DFT results

r2SCAN run on CaGeP2O8 (C2/m) finished: average volume per atom = 11.5 Å³/atom; vs observed: CaGeP2O8 (C2/c): volume = 11.48 Å³/atom (293 K, diffraction)
PBEsol run on InGaAl₂N₄ (I-42m), +2.4% (001) biaxial strain (remark: without LO-TO splitting) finished: top zone-centre optical mode = 645 cm-1
BEEF-vdW run on rocksalt niobium monocarbide (Fm-3m), +0.75% [111] uniaxial strain finished: average volume per atom = 11.3 Å³/atom; vs observed: unstrained NbC (Fm-3m): volume = 11.16 Å³/atom (diffraction)
HSE06 run on LaMn₂Si₂ (I4/mmm) (remark: doubtful) finished: E_form = -0.58 eV/atom